First-principles data

Within r²SCAN, monoclinic As24 Co23 Mo1 Rh24 in Pm is found to have an atomic volume of 13 A^3/atom.

Within r2SCAN+rVV10, monoclinic As1 S2 Sb2 in C2/m is found to have an atomic volume of 25 A^3/atom. In the lab, it shows a volume of 24.04 Å³/atom (diffraction).

Within r2SCANh, Ag3BiTe4 in P-1 is found to have an atomic volume of 28 A^3/atom.

Within r2SCAN+rVV10, hexagonal La1 Li1 Sb1 in P6_3/mmc is found to have an atomic volume of 26 A^3/atom.

Within B3LYP, Ba7ZnW8O32 in P1 (no spin) is found to have an atomic volume of 17 A^3/atom.

monoclinic Bi3 In1 S6 in P2_1/m was studied in r2SCAN+rVV10, where its atomic volume equals 25 A^3/atom.

Within r2SCAN+rVV10, tetragonal Al2 Mg1 Te4 in I-4 is found to have an atomic volume of 32 A^3/atom.

Within r²SCAN, tetragonal Ag1 As32 Be16 Sn15 in P-4 is found to have an atomic volume of 22 A^3/atom.

monoclinic F9 Mo1 O1 Sb1 in P2_1/c was studied in r2SCAN+rVV10, where its atomic volume equals 14 A^3/atom. As measured, it has a volume of 15.52 Å³/atom (diffraction).

hexagonal Mo1 Ni5 in P-62m was studied in r²SCAN, where its atomic volume equals 11 A^3/atom.

Within r²SCAN, Mg3Al4Hf(HPO4)4(PO4)4·8H2O in P1 is found to have an atomic volume of 10 A^3/atom.

Within r²SCAN, tetragonal Ge1 K2 Se4 Zn1 in I-42m is found to have an atomic volume of 26 A^3/atom.